Formula	Symmetry	System	lab value	Functional	Remark	Result
In$_{3}$Ir$_{4}$Fe	P4/mmm	-2.4% biaxial strain in the (001) plane	-	DFT-HSE06	-	average DOS within approximately ±0.2 eV of the Fermi level 0.262 states/eV per atom; spin polarization ratio near the Fermi energy -15.13 %; highest spin magnetic moment among all atomic sites 3.732 μ_B
HgNi$_{7}$	Fm-3m	-	-	DFT-r2SCAN	doubtful	magnetization M 0.54 μB/atom
VAgS$_{2}$	R3m	-	-	DFT-PBEsol	-	average DOS within approximately ±0.2 eV of the Fermi level 0.489 states/eV per atom; Fermi-surface average of v$_{F}$ 3.521 10⁵ m/s
In2Sn	Fm-3m	-	-	PET-MAD-S 1.6 (machine-learned potential)	-	E$_{f}$ 0.08 eV per atom
BaIn2O4	R-3m	-	-	SCAN+rVV10	doubtful: it includes the strain energy of another functional's geometry	E$_{f}$ -2.09 eV per atom
Al$_{2}$Co	I4/mmm	-	-	MS-B86bl	-	average volume per atom 12.8 Å³ per atom
Cr$_{9}$W$_{4}$	R-3m	-2.4% biaxial strain in the (0001) plane	-	DFT-r2SCAN	-	average DOS within approximately ±0.4 eV of the Fermi level 1.002 states/eV per atom; average of the two in-plane principal stresses (tension taken as positive) -14.03 GPa
AlRu$_{6}$	R-3	-	-	DFT-r2SCAN	-	average DOS within approximately ±0.2 eV of the Fermi level 1.151 states/eV per atom
Y$_{2}$AsSb	P4/mmm	-	-	SevenNet-0 (machine-learned potential)	-	incompressibility 67 GPa
Ag$_{2}$MgSiOSe$_{3}$	Cm	-	-	OFR2	-	E$_{f}$ -0.78 eV per atom
Mn$_{2}$C	I4/mcm	-	-	PBEsol+SOC	-	magnetization M 0.19 μB/atom
Zn$_{2}$CdSTe$_{2}$	C222	-1% biaxial strain in the (001) plane	-	DFT-HSE06	-	lattice parameter a 4.211 angstrom; lattice constant b 7.153 angstrom; c 9.793 angstrom; density 5.973 g/cc; avg. NN distance r$_{NN}$ 2.598 angstrom; minimum distance from Zn to its nearest neighbors 2.479 angstrom
PtCr$_{2}$WC	P4/mmm	-0.5% biaxial strain in the (001) plane	-	r²SCAN+rVV10	-	average DOS within approximately ±0.4 eV of the Fermi level 0.667 states/eV per atom; highest spin magnetic moment among all atomic sites 1.787 μ_B; strain-induced change in total energy 1.086 meV per atom; average of the two in-plane principal stresses (tension taken as positive) -2.826 GPa
MoAl5	R-3c	-	-	WC	-	average DOS within approximately ±0.4 eV of the Fermi level 0.267 states/eV per atom
MoSnSe$_{4}$	Cm	-	-	r²SCAN+rVV10	-	average volume per atom 23.4 Å³ per atom
C6Al2Cl10N2S4	P-1	-1% uniaxial strain along [001]	-	HSE06+D3	-	longest S–neighbour distance in the first coordination sphere 1.703 angstrom
VPtAl	P63/mmc	spins ferromagnetic	-	DFT-PBEsol	-	average DOS within approximately ±0.4 eV of the Fermi level 1.067 states/eV per atom; spin polarization ratio near the Fermi energy 5.12 %
Sn$_{3}$Si	Imm2	at 1 GPa	-	SevenNet-l3i5+D3(BJ) (machine-learned potential)	-	average volume per atom 30.0 Å³ per atom
Mn$_{3}$Ge	Pm-3n	-	-	DFT-HSE06	doubtful	average volume per atom 16.4 Å³ per atom
CrTiN	P4/nmm	-	-	DFT-PBEsol	without LO-TO splitting	maximum zone-center phonon frequency (no LO-TO splitting) 641 1/cm
ZnSn$_{2}$S$_{2}$Se	Cmc2$_{1}$	-	-	MS0	-	calculated E$_{g}$ 1.20 eV
GaCu$_{6}$	R-3m	-	-	MACE-MPA-0 (machine-learned potential)	without LO-TO splitting	maximum zone-center phonon frequency (no LO-TO splitting) 210 1/cm
monoclinic AlNbO4	C2/m	+1.5% uniaxial strain along [010]	-	WC	-	calculated E$_{g}$ 3.52 eV
sodium chloride (NaCl)	-	-	optical gap 7.9 eV (lowest absorption peak)	DFT-PBEsol	-	calculated E$_{g}$^dir 4.990 eV
B$_{2}$PAs	I-42d	-	-	DFT-r2SCAN	-	G$_{Hill}$ 155.4 GPa; Hill-averaged Young's modulus 350.2 GPa; elastic constant C$_{11}$ 326.2 GPa; elastic constant C$_{12}$ 70.70 GPa; elastic constant C$_{13}$ 72.09 GPa
SnSi$_{2}$	Pmna	+2% uniaxial strain along [010]	-	PET-OMat-S (machine-learned potential)	-	average volume per atom 24.4 Å³ per atom
BaNiGa2	Cmcm	+1.12% shear strain between [001] and [010]	-	DFT-HSE06	-	calculated E$_{g}$ 0.00 eV
Ni$_{3}$Mn	P6$_{3}$/mmc	-	Ni3Mn (Pm-3m): ordered moment 3.15 μB (for Mn, atomically ordered alloy, approximate value)	DFT-r2SCAN	-	average DOS within approximately ±0.2 eV of the Fermi level 0.654 states/eV per atom; spin polarization ratio near the Fermi energy -50.97 %; highest spin magnetic moment among all atomic sites 3.677 μ_B
Zr2Te	P63/mmc	-	-	DFT-PBEsol	-	average volume per atom 23.6 Å³ per atom
Ba3Ga2O6	R-3c	-	-	DFT-PBEsol	-	orientationally averaged effective hole mass (harmonic average) 2.921 mₑ
SrB$_{2}$PbO$_{6}$	R-3	+1.5% biaxial strain in the (0001) plane	-	r²SCANh	-	calculated E$_{g}$^dir 4.079 eV
V2CrRh9	P4/mmm	-	-	MACE-MPA-0 (machine-learned potential)	without LO-TO splitting	maximum zone-center phonon frequency (no LO-TO splitting) 217 1/cm